DFT results

Crystal  Space group  Case  Method  Remark  Computed widest band gap in the vicinity of the Fermi level [eV]  Computed gap between the highest occupied and lowest unoccupied levels [eV]  experiment
rhombohedral perovskite AlBiO3  -  mercury on the aluminum site, substitution level 1/8  PBEsol  -  2.141  0.118  -
trigonal AlInN2  P3m1, No. 156  neutral aluminum monovacancy (site 1 of 2), cell size N_atoms = 32  PBEsol  doubtful: the moment doesn't fit the electron count, so bands are partly filled on this k-mesh  0.441  0.000  Al0.5In0.5N (alloy, wurtzite, P63mc): optical gap = 2.56 eV (film, sputtered on sapphire, degenerate n-type 10^20-10^21 cm-3, Burstein-Moss shifted)
rhombohedral Al5P2As3  R3m, No. 160  neutral lithium at an interstitial site, cell size N_atoms = 40  LAK  -  1.944  0.000  -
trigonal Zn3SeTe2  P3m1, No. 156  neutral selenium self-interstitial, cell size N_atoms = 24  r2SCAN  -  1.380  1.380  -
trigonal W2S3Se  P-3m1, No. 164  fluorine on the sulfur site (site 2 of 3), 5.56% F substitution  PBE+D3(BJ)  -  0.488  0.000  -
rhombohedral ZnS (zinc monosulfide)  R3m, No. 160  arsenic on the sulfur site (site 1 of 3), substitution level 1/12  HSE06  -  2.744  0.000  undoped ZnS (zincblende, F-43m): band gap = 3.66 eV (300 K, direct)
tetragonal Zn4MgO5  I-4m2, No. 119  -  TPSS  -  1.099  1.099  Mg0.2Zn0.8O (wurtzite, P63mc): band gap = 3.58 eV (film, 300 K, UV-Vis transmittance and reflectance)
α-bismuth iron oxide  -  -  SCAN  -  1.829  1.829  -
monoclinic Al3GaO6  Cm, No. 8  neutral oxygen monovacancy (site 5 of 6), cell size N_atoms = 30  LAK  -  3.967  3.967  Al3GaO6 (alloy, R-3c): band gap = 7.88 eV (film, XPS energy-loss onset)
In2Al3Sb5  Cm  -  PBE+D3  -  0.334  0.334  -
β-Si3N4  P63/m  -  PBEsol  -  4.021  4.021  Si3N4 (amorphous): band gap = 5.0 eV (approximate value)
rhombohedral ZnMgO2  R-3m, No. 166  chlorine on the oxygen site, +2.4% biaxial strain in the (0001) plane (cubic {111}), 1 in 14 substituted  PBEsol  -  2.270  0.000  ZnMgO2 (alloy, P63mc): band gap = 4.5 eV (film)
In2SeS  -  chlorine on the selenium site in a sheet, substitution level 1/9  PBE  -  1.344  0.000  -
orthorhombic Sn3SiO8  Cmmm, No. 65  neutral oxygen self-interstitial, cell size N_atoms = 24  HSE06@PBE  -  3.307  3.307  -
Al2PAs  P3m1  -  LDA  -  1.488  1.488  -
rhombohedral Ca3SiO5  R3m  S substituting for O (site 1 of 9), 1 in 15  HSE06  -  5.208  5.208  -